Simulation summary

[LDA] Na₂Ba₆BiSbO₁₂ (R3̄, no. 148): V/N = 16.4 Å³/atom
[PBE+D3] Cs₂CuInI₆ (Fm3̄m, no. 225), at a pressure of 4 GPa: V/N = 35.7 Å³/atom
[SevenNet-0 (machine-learned potential)] fcc calcium (Fm3̄m, no. 225): V/N = 42.2 Å³/atom [expt.: volume 43.63 Å³/atom (299 K, diffraction)]
[SevenNet-l3i5 (machine-learned potential)] Ag₂TaNbO₆ (C2, no. 5): V/N = 16.9 Å³/atom
[PBE] HfTi₂VSi₄ (Pmmm, no. 47): V/N = 15.0 Å³/atom
[r2SCAN] Ni₃Au₃InSn (Pmm2, no. 25): V/N = 17.1 Å³/atom
[MACE-MPA-0 (machine-learned potential)] Sn₂SiC (Cm, no. 8): V/N = 20.1 Å³/atom
[MACE-MPA-0 (machine-learned potential)] MgCd2ZnO4 (Amm2): V/N = 14.5 Å³/atom
[PET-OMat-S (machine-learned potential)] SnSi₇C₈ (Cm, no. 8), -1.5% uniaxial deformation along [001]: V/N = 11.0 Å³/atom
[SevenNet-l3i5 (machine-learned potential)] Pb₃Si₂C (I4̄m2, no. 119): V/N = 27.3 Å³/atom
[r2SCAN] Na₂PdF₆ (Fm3̄m, no. 225): V/N = 12.9 Å³/atom
[GFN1-xTB (tight binding)] In₃AlP₄ (I2₁2₁2₁, no. 24): V/N = 25.1 Å³/atom
[PET-MAD-S 1.6 (machine-learned potential)] Al₂PAs (R3m, no. 160): V/N = 21.7 Å³/atom
[PBEsol] W2MoO9 (Cmmm), +2% uniaxial strain along [010]: V/N = 15.2 Å³/atom
[r2SCAN] Li6SbBi (R-3m): V/N = 18.0 Å³/atom
[PET-OMat-S (machine-learned potential)] sodium bismuth sulfide (NaBiS₂) (R3̄m, no. 166): V/N = 24.4 Å³/atom
[LAK] HfNiSi₂ (P4/mmm, no. 123): V/N = 14.3 Å³/atom
[PBEsol] RuMo (P4/mmm, no. 123): V/N = 14.4 Å³/atom
[PET-OMAD-S (machine-learned potential)] GaInB₂As₄ (P4/mmm, no. 123): V/N = 17.0 Å³/atom
[PBE] Nb2C (P-3m1), +0.8% biaxial strain in the (0001) plane: V/N = 14.3 Å³/atom
[PBE+D3] InGa₇Se₄S₄ (Cm, no. 8): V/N = 24.5 Å³/atom
[PBEsol] IrMn (P4/mmm, no. 123) (remark: doubtful: the run may have ended in a false, metastable or unconverged electronic or spin state): V/N = 12.7 Å³/atom [expt.: volume 13.53 Å³/atom (diffraction)]
[r²SCAN+D3(BJ)] rock-salt indium monotelluride: V/N = 29.6 Å³/atom [expt.: volume 29.22 Å³/atom (diffraction)]
[PBE] L12 Pt₃Sn (Pm3̄m, no. 221), at a pressure of 8 GPa: V/N = 16.1 Å³/atom [expt.: Pt3Sn (Pm-3m) at ambient pressure: volume 16.00 Å³/atom (diffraction)]
[MACE-MPA-0 (machine-learned potential)] CuCd₂GaS₄ (Cm, no. 8): V/N = 23.5 Å³/atom
[PBE] silver selenide (Ag₂Se) (P2₁/c, no. 14): V/N = 21.8 Å³/atom [expt.: Ag2Se (P212121): volume 19.86 Å³/atom (290 K, diffraction)]
[r2SCAN] In₃GaP₄ (R3m, no. 160): V/N = 24.3 Å³/atom
[PBE] LaInAs (I41md): V/N = 28.2 Å³/atom
[r²SCAN+D3(BJ)] Mo2SSe3 (Imm2), +2% biaxial strain in the (010) plane: V/N = 20.5 Å³/atom
[PET-OMAD-S (machine-learned potential)] PbCdS₂O₆ (Pm, no. 6), +1.5% (001) biaxial strain: V/N = 13.7 Å³/atom
[LDA] tantalum arsenide (TaAs) (I4₁md, no. 109): V/N = 16.8 Å³/atom
[PBEsol] HfTiN2 (C2): V/N = 10.4 Å³/atom